β-InSe [P63/mmc] was studied in MACE-MPA-0+D3(BJ) (machine-learned potential), where its compression modulus equals 30 GPa. Experiment gives InSe (R3m) a bulk modulus of 34.6 GPa (the Reuss average, a lower bound, from the elastic constants).